First-principles data

Sr3MgCo2O6 (C2)
functional: DFT (PBEsol)
remark: not the ground state
formation energy: -2.01 eV/atom

perovskite KMgF3 (Pm-3m)
functional: DFT-LDA
volume: 12.2 Å^3/atom
observed: volume 12.67 Å³/atom (diffraction)